{"formula": "Pb8Sb4OH2", "sg": "I4/mmm", "case": "on the lattice of Ba8Sb4OH2", "xc": "DFT-PBEsol", "N(E) within ~0.4 eV of EF [states/eV per atom]": 0.435}
{"formula": "Pt₈Bi₂Te", "sg": "P4/mmm", "case": "external pressure of 1.5 GPa", "xc": "DFT (LDA)", "N(E) within ~0.4 eV of EF [states/eV per atom]": 0.427}
{"formula": "Cu3S2Se", "sg": "P3m1", "xc": "DFT-r2SCAN", "N(E) within ~0.4 eV of EF [states/eV per atom]": 0.749}
{"formula": "BaMgB₈", "sg": "Pmn2₁", "case": "constrained to the CaMgB₈ lattice", "xc": "PBE+D3", "N(E) within ~0.4 eV of EF [states/eV per atom]": 0.062}
{"formula": "Pd4Ni3", "sg": "R-3m", "case": "spins alternating (11-20) planes", "xc": "DFT-PBEsol", "remark": "doubtful", "N(E) within ~0.4 eV of EF [states/eV per atom]": 1.791}
{"formula": "Ti₃VSi₈", "sg": "C222", "xc": "DFT-PBEsol", "N(E) within ~0.4 eV of EF [states/eV per atom]": 0.319}
{"formula": "YScAuGa", "sg": "F4̄3m", "xc": "DFT-PBEsol", "N(E) within ~0.4 eV of EF [states/eV per atom]": 0.782}
{"formula": "CrVTe₄", "sg": "Imma", "case": "external pressure of 2 GPa", "xc": "DFT-r2SCAN", "N(E) within ~0.4 eV of EF [states/eV per atom]": 0.564, "DOS spin polarization near EF [%]": 47.43, "maximum local spin moment [Bohr magnetons]": 2.995}
{"formula": "MoOSe", "sg": "P2₁3", "xc": "DFT-PBE", "N(E) within ~0.4 eV of EF [states/eV per atom]": 0.939}
{"formula": "KCoF₃", "sg": "P4/mmm", "case": "external pressure of 1.5 GPa", "xc": "DFT-r2SCAN", "N(E) within ~0.4 eV of EF [states/eV per atom]": 0.692, "maximum local spin moment [Bohr magnetons]": 2.728, "lab value": "KCoF3 (P4/mmm) at ambient pressure: ordered moment = 3.33 μB (powder, for Co, neutron diffraction)"}
{"formula": "Zr₂Ti₂Hf₃Si₅", "sg": "C2", "case": "external pressure of 4.5 GPa", "xc": "DFT-PBEsol", "N(E) within ~0.4 eV of EF [states/eV per atom]": 0.686}
{"formula": "MnNbS₄", "sg": "Amm2", "case": "+0.8% (100) biaxial strain", "xc": "rev-vdW-DF2", "N(E) within ~0.4 eV of EF [states/eV per atom]": 0.492, "maximum local spin moment [Bohr magnetons]": 2.419, "half-trace of the in-plane stress tensor (compression negative) [GPa]": 1.383}